DFT results

- cubic Pd₂ZrGa (#225): OFR2 E_form -0.7 eV per atom
- rhombohedral PrAlO₃ (#167): HSE06+D3 mean atomic volume 10 A^3/atom [expt.: volume = 10.78 Å³/atom (diffraction)]